tetragonal GaIn2PAs2 (100) surface [I-4m2, tetragonal], 4.2 Å film
functional: revPBE+D3
CBM depth below vacuum: 3.69 eV

Ge-III (001) surface, 8.8 Å film, hydrogen-capped
functional: DFT-PBEsol
CBM depth below vacuum: 3.75 eV

orthorhombic AgAlO2 (010) surface [Pna2_1, orthorhombic], 6.9 Å film
functional: LAK
CBM depth below vacuum: 4.71 eV

Sb2SSeTe, neutral Te vacancy (V_Te) (3-fold site) in a sheet, 20-atom cell
functional: MS2
remark: doubtful
CBM depth below vacuum: 4.56 eV

rhombohedral NaNCO (11-20) surface [R3m, rhombohedral], 8.6 Å film
functional: HSE06@PBE
CBM depth below vacuum: 1.27 eV

Mg2STe [Cm], (010) surface, 6.5 Å film
functional: hybrid DFT (HSE06)
CBM depth below vacuum: 2.89 eV

BN, neutral N-on-B antisite (N_B) in a sheet, 32-atom cell
functional: hybrid DFT (HSE06)
remark: doubtful
CBM depth below vacuum: 0.98 eV

MgTiO3, (0001) film, about 9 Å thick, with Sn for the outermost Ti
functional: DFT-PBE
CBM depth below vacuum: 3.63 eV

tetragonal ordered Ba0.5Sr0.5Cl2 (101) surface [P4/mmm, tetragonal], 8.2 Å film
functional: DFT (r2SCAN)
CBM depth below vacuum: 1.46 eV

MgS [P63mc], (10-10) surface, 3.5 Å film
functional: DFT-PBE
CBM depth below vacuum: 3.58 eV

monoclinic BiNbO4 (010) surface [P2/c, monoclinic], 17.2 Å film
functional: HSE06@PBE
CBM depth below vacuum: 3.77 eV

CdMnSe2 [R3m], (11-20) surface, 4.3 Å film
functional: DFT-PBEsol
CBM depth below vacuum: 4.05 eV

trigonal In3PSb2 (11-20) surface [P3m1, trigonal], 6.8 Å film
functional: DFT-PBE
CBM depth below vacuum: 4.31 eV

t-HfO2 (100) surface, 8.9 Å film
functional: HSE03
CBM depth below vacuum: 1.44 eV
observed: HfO2 (phase not stated): electron affinity = 2.7 eV

SrAgAs [P63/mmc], (11-20) surface, 6.7 Å film
functional: DFT (r2SCAN)
CBM depth below vacuum: 3.93 eV

trigonal ordered GaP0.5Sb0.5 (11-20) surface [P3m1, trigonal], 6.2 Å film
functional: PBE+D3
CBM depth below vacuum: 4.60 eV

tiemannite (HgSe), (110) surface plane, 11.1 Å film
functional: HSE06+D3(BJ)
CBM depth below vacuum: 4.87 eV

HfSn2S6, atomically thin sheet
functional: revPBE
CBM depth below vacuum: 5.63 eV

Mo4Se5S3 [Cm], sheet, 1 layer
functional: rev-vdW-DF2
remark: doubtful
CBM depth below vacuum: 4.06 eV

ilmenite-type MgSnO3 [R-3], (0001) surface, 4.6 Å film
functional: DFT-PBE
CBM depth below vacuum: 2.20 eV

t-ZrO2 (100) surface, 9.1 Å film
functional: WC
CBM depth below vacuum: 2.17 eV
observed: ZrO2 (phase not stated): electron affinity = 2.5 eV

rocksalt CaTe (110) surface, 6.7 Å film
functional: DFT (LDA)
CBM depth below vacuum: 3.28 eV
observed: CaTe (Fm-3m): electron affinity = 3.53 eV (temperature dependence of conductivity and thermionic emission)

fluorite-type BaF2 (111) surface, 7.2 Å film
functional: DFT-PBEsol
CBM depth below vacuum: 1.15 eV

trirutile MgBi2O6 (100) surface, 9.7 Å film
functional: DFT-PBEsol
CBM depth below vacuum: 7.19 eV